ordered Na0.5Li0.5C (Imm2), (100) surface, 8.1 Å thick
functional: PBEsol
remark: doubtful: it includes the strain energy of another functional's geometry
surface formation energy: 0.3 J/m^2

zinc germanate (I-42d), (110) surface, 10.1 Å thick
functional: PBEsol
EA: 6.1 eV

Mg3ZnSe4 (R-3m), neutral Zn vacancy, 32-atom cell
functional: PBEsol
average nearest-neighbor outward relaxation at the defect site: 0.048 Å
displacement d_max of the most displaced host atom: 0.057 Å

CoAgAs4 (P21/c)
functional: PBE
min. internuclear distance: 2.339 Å

ordered Al0.75Ga0.25As (P-43m)
functional: GFN1-xTB (tight binding)
V/N: 22 A^3/atom

ordered Sc0.25Ga0.25Al0.5N (P4mm), (110) surface, 10.7 Å thick
functional: LDA
remark: doubtful: it includes the strain energy of another functional's geometry
surface formation energy: 1.2 J/m^2

TaWMo2P4 (Amm2), sulfur substituting for phosphorus (next to 3 Mo, 1 Ta and 2 W), 8.33% S substitution
functional: r2SCAN
DOS near E_F (about ±0.4 eV): 0.440 states/eV per atom

MoSeTe (R3m), free-standing 2D crystal, layer number N = 1
functional: SevenNet-0+D3(BJ) (machine-learned potential)
cleavage energy: 0.6 J/m^2

LaRh2InSb (I4mm), (100) surface, 4.4 Å thick
functional: PBEsol
nearest-neighbor distance averaged over all atoms: 2.581 Å
separation of the film's two opposite outermost atomic planes: 4.367 Å
min. internuclear distance: 2.537 Å

WRuN (P4/nmm), (100) surface, 4.2 Å thick
functional: r2SCAN
DOS near E_F (about ±0.2 eV): 0.627 states/eV per atom

Hg3Al2S6 (R3), Mg substituting for Al (site 1 of 2), 1 in 6
functional: RPBE
remark: doubtful: it includes the strain energy of another functional's geometry
substitution energy E_sub: 0.7 eV

germanium
functional: SevenNet-l3i5 (machine-learned potential)
V/N: 24 A^3/atom
measured: volume = 22.64 Å³/atom (298 K, diffraction)

Ta3Mo2C5 (C2/m), niobium substituting for tantalum (site 1 of 2), 1 of 9 replaced
functional: PBEsol
remark: doubtful: the cells may differ in a second way, such as a distortion that only some of them made, so their differences needn't come from the stated change
substitution energy E_sub: 0.0 eV

Cs3Rb3Cl3IBr2 (Cmm2), S substituting for Br, 1 in 6
functional: PBEsol
lattice parameter a: 5.785 Å
length of lattice vector b: 17.38 Å
c-axis lattice parameter: 8.313 Å
average of the 14 shortest interatomic distances from the doping site: 3.813 Å
per-atom volume change ΔV/V_0: -0.654 %

Mg6As3P (R-3m)
functional: PBEsol
V/N: 23 A^3/atom

Fe5PtNi4 (Pmmm), (110) surface, 8.4 Å thick
functional: PBE
total magnetic moment per atom: 1.7 Bohr magnetons per atom

TaVC (P3m1), (11-20) surface, 4.5 Å film
functional: r2SCAN
work function φ: 3.7 eV

Fe2CoPd (P4/mmm), (110) surface, 5.7 Å thick
functional: PBEsol
remark: doubtful
spin polarisation in the vicinity of the Fermi level: -60.33 %

ordered BiSbSe1.5Te0.25S1.25 (Pm)
functional: PET-MAD-S 1.6+D3(BJ) (machine-learned potential)
isotropic shear modulus μ (Hill approximation): 18.96 GPa
modulus of elasticity (Hill average): 48.38 GPa
maximum zone-centre phonon frequency ω_max of the modelled cell: 260.3 cm-1
mixing energy relative to Bi2Sb2Se3Te3 and Bi2Sb2Se3S3 in the R3m structure: 8.770 meV atom⁻¹
ν_H: 0.276

AlB2-type TiB2 (P6/mmm), (11-20) surface, 7.5 Å film
functional: PBEsol
DOS near E_F (about ±0.2 eV): 0.447 states/eV per atom

ordered Ta0.25Nb0.75Ru (Cmmm), (010) surface, 18.0 Å thick
functional: RPBE
DOS near E_F (about ±0.2 eV): 0.875 states/eV per atom

C49 TiSi2 (Cmcm), (100) surface, 5.3 Å film
functional: PBEsol
nearest-neighbor distance averaged over all atoms: 2.502 Å
separation of the film's two opposite outermost atomic planes: 3.964 Å
min. internuclear distance: 2.446 Å

ferroelectric LiNbO3 (R3c), (11-20) surface, 10.3 Å film
functional: PBEsol
nearest-neighbor distance averaged over all atoms: 1.878 Å
separation of the film's two opposite outermost atomic planes: 9.626 Å
min. internuclear distance: 1.767 Å

ordered PbSe0.8Te0.2 (R-3m), (11-20) surface, 8.7 Å thick
functional: LDA
remark: doubtful: it includes the strain energy of another functional's geometry
surface formation energy: 0.4 J/m^2

chalcopyrite copper aluminum diselenide, (110) surface, 5.9 Å thick
functional: PBE+D3(BJ)
valence band maximum below the vacuum level: 5.5 eV

Hg2ZnTeS2 (Cm), neutral tellurium-on-zinc antisite, 30-atom supercell
functional: LDA
theoretical E_gap (HOMO-LUMO): 0.000 eV

wurtzite lithium fluoride, sulfur substituting for fluorine, 1 of 18 replaced
functional: r2SCAN
M_tot per cell: 1 μB
maximum local spin moment: 0.521 μB

tantalum diarsenide (C2/m)
functional: PBE
formation enthalpy: -0.5 eV/atom

vacancy-ordered double perovskite Rb2PtCl6 (Fm-3m)
functional: r2SCAN
lattice parameter a: 9.988 Å
calculated density: 3.858 g/cm3
nearest-neighbor distance averaged over all atoms: 2.602 Å
average distance from Rb to its 12 nearest neighbors: 3.535 Å
measured: a = 9.9 Å (K2PtCl6 type (J1_1)), density = 3.94 g/cm³ (cubic, 291 K)

ordered Sn0.5Si0.5O2 (C2221), aluminum substituting for tin, 1 of 4 replaced
functional: PBEsol
M_tot per cell: 1 μB
maximum local spin moment: 0.132 μB

LiHg3 (P63/mmc)
functional: SevenNet-l3i5 (machine-learned potential)
V/N: 23 A^3/atom

Fe4Ni (C2/m)
functional: MACE-MPA-0 (machine-learned potential)
remark: without LO-TO splitting
maximum zone-center phonon frequency (no LO-TO splitting): 248 cm-1